At the r2SCAN+D3(BJ) level, Zn substituting for Ga (site 1 of 3) in InGa3Te4 in P63mc (1 in 18) shows a cell parameter a of 4.137 Å, a cell length c of 33.94 Å, a mean dopant–neighbour distance over the 4 closest atoms of 2.628 Å and a change in cell volume per atom of -0.915 %.

According to r²SCAN, PbSe2 in #140 has a cell parameter a of 6.477 Å and a cell length c of 7.805 Å. As measured, PbSe2 (I4/mcm) has a = 6.427, c = 7.703 Å (powder X-ray diffraction).

According to GGA-PBEsol, a (110)-oriented slab of HfFeRhAl (approximately 9 Å thick) has a cell parameter a of 4.309 Å, a lattice parameter b of 6.093 Å, a mean nearest-neighbour (NN) spacing of 2.578 Å and a vertical height h between the lowest and highest atoms of 6.578 Å.

According to r²SCAN, Sr substituting for Ca in Ca2RhIn3 in R-3m (1 in 8) has a cell parameter a of 5.934 Å, a cell length c of 13.89 Å, a mean dopant–neighbour distance over the 16 closest atoms of 3.495 Å and a change in cell volume per atom of 1.117 %.

According to HSE, Te substituting for Se (site 1 of 2) in a sheet of ZrSe2I2 (1 in 12) has a cell parameter a of 7.385 Å, a lattice parameter b of 12.85 Å, a vertical height h between the lowest and highest atoms of 4.587 Å, an average distance from the dopant atom to the nearest neighboring atom of 2.494 Å and a change in the in-plane area per atom of 0.440 %.

At the HSE06+D3 level, fluorine at the oxygen position (1-fold site) in VMoO5 in #85 (x_F = 10%) shows a cell parameter a of 6.758 Å, a cell length c of 4.098 Å, an average distance from the dopant atom to the nearest neighboring atom of 2.037 Å and a change in cell volume per atom of -3.656 %.

At the GGA-PBEsol level, N substituting for O (site 2 of 4) in RbEuS2O8 in C2/c (1 in 32) shows a cell parameter a of 13.59 Å, a lattice parameter b of 5.430 Å, a cell length c of 9.540 Å, an average distance from the dopant atom to the nearest neighboring atom of 1.591 Å and a change in cell volume per atom of 1.105 %.

According to r²SCAN, RbMnVBr6 in P312 has a cell parameter a of 6.762 Å and a cell length c of 7.744 Å.

At the r²SCAN level, tungsten at the zirconium position in YZrCo2 in #123 (1 out of 8) shows a cell parameter a of 3.256 Å, a cell length c of 6.653 Å, a mean dopant–neighbour distance over the 8 closest atoms of 2.609 Å and a change in cell volume per atom of -1.234 %.

According to r²SCAN, In2AlBP4 in Amm2 has a cell parameter a of 3.836 Å, a lattice parameter b of 7.671 Å and a cell length c of 11.15 Å.

At the r²SCAN level, InGa5P3As3 in #25 shows a cell parameter a of 3.982 Å, a lattice parameter b of 11.95 Å and a cell length c of 5.638 Å.

According to r²SCAN, stannite Cu2CdSnS4 in I-42m has a cell parameter a of 5.586 Å and a cell length c of 10.87 Å. As measured, it has a = 5.59 Å.

According to GGA-PBEsol, zirconium at the titanium position (6-fold site) in Ti3VTe6 in #148 (1 out of 12) has a cell parameter a of 6.591 Å, a cell length c of 18.84 Å, a mean dopant–neighbour distance over the 6 closest atoms of 2.829 Å and a change in cell volume per atom of 1.082 %.

At the r²SCAN level, Nb4N5 in #87 shows a cell parameter a of 6.883 Å and a cell length c of 4.278 Å. As measured, Nb4N5 (I4/m) has a = 6.873, c = 4.298 Å (diffraction).

At the r²SCAN level, iron at the cobalt position in Co2In3 in #164 (1 out of 12) (remark: doubtful: the cells may differ in a second way, such as a distortion that only some of them made, so their differences needn't come from the stated change) shows a cell parameter a of 4.422 Å, a cell length c of 5.361 Å, a mean dopant–neighbour distance over the 11 closest atoms of 2.761 Å and a change in cell volume per atom of 1.851 %.

According to r²SCAN, calcium at the yttrium position in C15 YCo2 (1 out of 8) has a cell parameter a of 7.182 Å, a mean dopant–neighbour distance over the 16 closest atoms of 3.025 Å and a change in cell volume per atom of 0.228 %.

At the r²SCAN level, carbon at the arsenic position (site 1 of 2) in ordered NbAs0.25P0.75 in #8 (1 out of 4) shows a cell parameter a of 15.22 Å, a lattice parameter b of 3.346 Å, a cell length c of 11.94 Å, a mean dopant–neighbour distance over the 6 closest atoms of 2.407 Å and a change in cell volume per atom of -2.207 %.

According to r²SCAN, sulfur at the nitrogen position (next to 1 Ta and 5 Zr) in Zr5TaN6 in #6 (1 out of 12) has a cell parameter a of 3.178 Å, a lattice parameter b of 5.584 Å, a cell length c of 8.429 Å, a mean dopant–neighbour distance over the 6 closest atoms of 2.441 Å and a change in cell volume per atom of 3.976 %.

According to r²SCAN, lead at the silver position (4-fold site) in Ag3PO4 in #2 (1 out of 12) has a cell parameter a of 4.945 Å, a lattice parameter b of 5.593 Å, a cell length c of 9.425 Å, a mean dopant–neighbour distance over the 4 closest atoms of 2.542 Å and a change in cell volume per atom of 1.857 %.

At the r²SCAN level, bismuth at the magnesium position in MgV2O4 in #141 (1 out of 4) (remark: not the ground state) shows a cell parameter a of 6.027 Å, a cell length c of 8.531 Å, a mean dopant–neighbour distance over the 4 closest atoms of 2.195 Å and a change in cell volume per atom of 4.922 %.

At the r²SCAN level, La2ScPt4Ga3 in #115 shows a cell parameter a of 4.211 Å and a cell length c of 11.29 Å.

According to r2SCAN+rVV10, ruthenium at the germanium position in orthorhombic CuGeO3 (x_Ru = 25%) (remark: not the ground state; doubtful) has a cell parameter a of 8.180 Å.

At the r²SCAN level, Mg2CuAl in #194 shows a cell parameter a of 4.358 Å, a cell length c of 8.428 Å, a D_calc of 3.333 g/cm^3, a mean nearest-neighbour (NN) spacing of 2.654 Å and a minimum nearest-neighbour distance of 2.516 Å.

At the r²SCAN level, platinum at the nickel position in ScTiNi2 in #123 (x_Pt = 25%) shows a cell parameter a of 3.055 Å, a cell length c of 6.519 Å, a mean dopant–neighbour distance over the 13 closest atoms of 2.854 Å and a change in cell volume per atom of 4.378 %.

According to r²SCAN, Ge substituting for Ga (site 2 of 2) in Ga3AlAs4 in Pmm2 (1 in 12) has a cell parameter a of 4.027 Å, a lattice parameter b of 8.047 Å, a cell length c of 5.690 Å, a mean dopant–neighbour distance over the 4 closest atoms of 2.519 Å and a change in cell volume per atom of 1.031 %.

According to r²SCAN, In3AlNP3 in #160 has a cell parameter a of 3.938 Å and a cell length c of 77.67 Å.

According to r²SCAN, cobalt at the silicon position in Ir2Si in #62 (1 out of 8) has a cell parameter a of 5.257 Å, a lattice parameter b of 3.995 Å, a cell length c of 7.674 Å, a mean dopant–neighbour distance over the 7 closest atoms of 2.526 Å and a change in cell volume per atom of -0.117 %.

At the r²SCAN level, LaCoGeN in P4/nmm shows a cell parameter a of 3.853 Å, a cell length c of 8.539 Å, a D_calc of 7.453 g/cm^3, a mean nearest-neighbour (NN) spacing of 2.149 Å and an average nearest-neighbor distance around Co (CN = 8) of 2.509 Å.

At the r²SCAN level, Al substituting for Ge (site 1 of 2) in Ba4Ge2O in P21/m (1 in 8) shows a cell parameter a of 7.951 Å, a lattice parameter b of 7.446 Å, a cell length c of 8.589 Å, an average distance from the dopant atom to the nearest neighboring atom of 2.636 Å and a change in cell volume per atom of 1.423 %.

At the r²SCAN level, Pt substituting for In (site 1 of 2) in InSnSb in R3m (1 in 8) shows a cell parameter a of 4.253 Å, a cell length c of 33.36 Å, a mean dopant–neighbour distance over the 6 closest atoms of 2.777 Å and a change in cell volume per atom of -2.709 %.

According to GGA-PBEsol, Mn substituting for Pd (next to 8 Pd and 3 Te) in Pd8GaTe2 in P-1 (1 in 24) has a cell parameter a of 4.285 Å, a lattice parameter b of 6.624 Å, a cell length c of 7.301 Å, a mean dopant–neighbour distance over the 11 closest atoms of 2.863 Å and a change in cell volume per atom of 0.245 %.

According to HSE, double perovskite Sr2AlTaO6 in #225 has a cell parameter a of 7.779 Å. Measurements on it find a = 7.795 Å (polycrystal).